{"compound": "Sr2HfPtO6", "space_group": "#12", "system": "neutral Pt_i, 30-site supercell, all Δμ = 0 relative to the elemental phases", "method": "r²SCAN", "remark": "doubtful", "energy of formation [eV]": 5.77}
{"compound": "MnRuCoGa", "space_group": "F-43m", "system": "Ge substituting for Ga, 1 in 8", "method": "GGA-PBEsol", "ΔE_sub [eV]": -0.18}
{"compound": "MnNi2Ga3", "space_group": "#123", "system": "(1 1 0) surface plane, 3.9 Å thin film", "method": "r²SCAN", "remark": "doubtful", "net spin moment [Bohr magnetons per atom]": 0.61}
{"compound": "chalcopyrite ZnSnP2", "space_group": "#122", "system": "Ti_Zn, substituted fraction x = 1/8", "method": "GGA-PBEsol", "remark": "doubtful: the moment doesn't fit the electron count, so bands are partly filled on this k-mesh", "net spin magnetisation per cell [μB]": 1.777, "largest atomic spin magnetic moment [μB]": 0.964}
{"compound": "Zn2SnGeO6", "space_group": "#146", "method": "GGA-PBEsol", "static relative permittivity": 17.0}
{"compound": "Y12SiGeTe6Se4", "space_group": "#12", "method": "HSE", "formation enthalpy [eV/atom]": -1.69}
{"compound": "Y3AlN", "space_group": "#221", "system": "Co_Al, substituted fraction x = 1/7", "method": "MACE-MPA-0 (machine-learned potential)", "ΔE_sub [eV]": 2.14}
{"compound": "TaRhP", "space_group": "#157", "system": "neutral Rh_P (9-fold site), 27-site supercell", "method": "r²SCAN", "remark": "doubtful: the average over energy may be far from the value at the Fermi level itself, and can even change the other way", "DOS within ~0.4 eV of E_F [states/eV per atom]": 0.441}
{"compound": "gamma-MoC", "space_group": "P-6m2", "system": "N substituting for C, 1 in 18", "method": "r2SCAN+SOC", "DOS within ~0.4 eV of E_F [states/eV per atom]": 0.188}
{"compound": "B5N2P2As", "space_group": "#119", "method": "GGA-PBEsol", "elastic constant C33 [GPa]": 432.6, "elastic constant C44 [GPa]": 200.2, "Poisson's ratio ν_H in the Hill approximation": 0.161, "Vickers hardness (empirical model) [GPa]": 27.21}
{"compound": "GaSiTe4", "space_group": "#82", "system": "Br_Te, substituted fraction x = 1/20", "method": "GGA-PBEsol", "DOS within ~0.4 eV of E_F [states/eV per atom]": 0.502}
{"compound": "BaCaCdPAs", "space_group": "Cmc21", "method": "SCAN", "remark": "doubtful: it includes the strain energy of another functional's geometry", "formation enthalpy [eV/atom]": -1.12}
{"compound": "SrTe", "space_group": "#194", "system": "(10-10) surface plane, 11.9 Å thin film", "method": "DFT-LDA", "conduction band minimum below the vacuum level [eV]": 3.58, "experiment": "SrTe (Fm-3m): electron affinity 2.4 eV (temperature dependence of conductivity and thermionic emission)"}
{"compound": "Zr5C2N3", "space_group": "#139", "method": "GGA-PBEsol", "elastic constant C33 [GPa]": 560.7, "elastic constant C44 [GPa]": 153.1, "Poisson's ratio ν_H in the Hill approximation": 0.213, "isotropic aggregate V_P [km/s]": 8.355, "polycrystalline transverse sound velocity [km/s]": 5.043, "elastic Debye temperature θ_D [K]": 721.4}
{"compound": "Nb2Cu", "system": "(001) thin film, ~9 Å thick, outermost Nb replaced by V", "method": "GGA-PBEsol", "net spin moment [Bohr magnetons per atom]": 0.49}
{"compound": "CdGeN2", "space_group": "#122", "method": "GGA-PBEsol", "theoretical band gap [eV]": 0.82}